Q: What does PBE+D3(BJ) give for Al4In2Ga2Te3Se5 in Pm, #6?
A: The harmonic mean of the directional hole effective masses is 0.271 m0 and the energy relative to the composition-weighted average of In6Ga2Te3Se5 and Al6Ga2Te3Se5 in their Pm forms is -8.188 meV atom⁻¹.

Task: estimate the PBE result for MnPtSb in F-43m.
Answer: a 6.231 Å, density 10.21 g cm⁻³, average nearest-neighbor distance 2.698 Å and separation of the closest pair of atoms 2.698 Å
In the lab, it shows a = 6.21 Å (diffraction) and a density of 10.38 g/cm³ (C1b, slowly cooled from 850 C, ordered).

Q: What does r2SCAN give for the neutral boron vacancy (site 3 of 4) in AlGaB4N6 in Pm, #6 (supercell of 24 atoms)?
A: The net spin magnetization integrated over the cell is 1 Bohr magnetons and the max. atomic spin moment ms is 0.514 Bohr magnetons.

Task: estimate the r2SCAN result for the neutral molybdenum vacancy (site 2 of 2) in CaPbMo2O8 in I-4, #82 (24-atom supercell, referenced to the pure elements).
Answer: E_form 15.24 eV

Task: estimate the LDA result for the (001) surface plane of WGeSi in Cmcm, #63 (slab thickness = 11.5 Å).
Answer: average nearest-neighbor distance 2.543 Å, slab thickness between the outermost nuclei 9.631 Å and separation of the closest pair of atoms 2.487 Å

Task: estimate the HSE06@PBE result for Sn3ZnO4 in Amm2, #38.
Answer: computed bandgap 1.34 eV

Task: estimate the PBEsol result for the (111) surface plane of Mn3Ge in Pm-3m, #221 (slab thickness = 6.2 Å).
Answer: vacuum work function 4.76 eV

Task: estimate the r2SCAN result for Ge2STe in Pm, #6.
Answer: computed widest gap in the density of states around EF 0.227 eV and computed energy separation between the highest filled and lowest empty states 0.227 eV

Q: What does PET-OMAD-S (machine-learned potential) give for the (100) surface plane of BaCuGaP2 in I-4m2, #119 (slab thickness = 5.9 Å)?
A: The surface formation energy is 0.83 J/m².

Task: estimate the PBEsol result for a cobalt-on-gold substitution (site 1 of 2) in Cs4AgAu3O4 in Fmm2, #42 (substitution level 1/9).
Answer: net spin magnetization integrated over the cell 2 Bohr magnetons and max. atomic spin moment ms 1.596 Bohr magnetons

Q: What does LDA give for GeSb2SeTe3 in R3m?
A: The bulk modulus B is 43 GPa.

Task: estimate the PBEsol result for CoNiAs2 in P-3m1, #164.
Answer: electronic density of states near the Fermi level (within about 0.2 eV) 0.692 states/eV per atom and mean magnitude of the group velocity on the Fermi surface 4.283 10⁵ m/s

Q: What does LDA give for an ultrathin sheet of Pt2Se3Te in P3m1, #156 (layer count 3) (remark: doubtful)?
A: The vacuum work function is 5.08 eV.

Task: estimate the PBEsol result for the neutral selenium vacancy (next to 3 Ag, 1 Ce and 2 Y) in Ag2CeYSe4 in C2/m, #12 (32-atom supercell, referenced to the pure elements).
Answer: E_form 1.95 eV

Task: estimate the PBEsol result for neutral fluorine in an interstitial position in HfZr3S8 in P1, #1 (supercell of 24 atoms).
Answer: largest displacement magnitude among host-lattice atoms 1.364 Å

Task: estimate the PBEsol result for a substitutional zinc atom in fcc Cu (substitution level 1/27) (remark: doubtful).
Answer: electronic density of states near the Fermi level (within about 0.4 eV) 0.285 states/eV per atom

Task: estimate the rev-vdW-DF2 result for In substituting for Sn in TaSnSe4 in P2/m (1 in 4).
Answer: electronic density of states near the Fermi level (within about 0.4 eV) 0.344 states/eV per atom

Q: What does LDA give for the neutral hafnium vacancy in HfZrO4 in P-42_1m, #113 (supercell of 24 atoms)?
A: The net spin magnetization integrated over the cell is 4 Bohr magnetons and the max. atomic spin moment ms is 0.871 Bohr magnetons.

Q: What does r2SCAN give for the (11-20) surface plane of K2PtC2 in P-3m1, #164 (slab thickness = 5.1 Å)?
A: The electron affinity (EA) is 0.35 eV.

Task: estimate the PBE result for a nitrogen-on-oxygen substitution in SiO2 in I4_1/amd, #141 (12.5% N doping) (remark: doubtful).
Answer: max. atomic spin moment ms 0.292 Bohr magnetons

Task: estimate the PBE result for a platinum-on-silver substitution (site 2 of 3) in Ag5In3 in P-3m1, #164 (substitution level 1/20).
Answer: a 3.106 Å, cell parameter along the c axis 20.15 Å, average of the 12 shortest interatomic distances from the doping site 2.974 Å and volumetric strain based on volume per atom -0.549 %

Task: estimate the PBEsol result for a (11-20) film of CoCu (about 7 Å thick, with Ni for the outermost Co).
Answer: average nearest-neighbor distance 2.374 Å, thickness between the outermost atoms 6.098 Å and nearest-neighbour distance from a substitution site to the rest of the slab 2.322 Å

Task: estimate the HSE06 result for the (110) surface plane of zinc-blende CuCl (slab thickness = 3.8 Å).
Answer: electron affinity (EA) 2.73 eV

Q: What does HSE06@PBE give for the (11-20) surface plane of Mg4SSe3 in P-6m2, #187 (slab thickness = 8.9 Å)?
A: The electron affinity (EA) is 2.89 eV.